Simulation summary

1. AgAlSi (P4/nmm, #129): PET-OMAD-S (machine-learned potential) volume 16.8 Å³/atom
2. VPd2 (Immm, #71): DFT (LDA) volume 13.5 Å³/atom; vs lab value: volume = 14.18 Å³/atom (diffraction)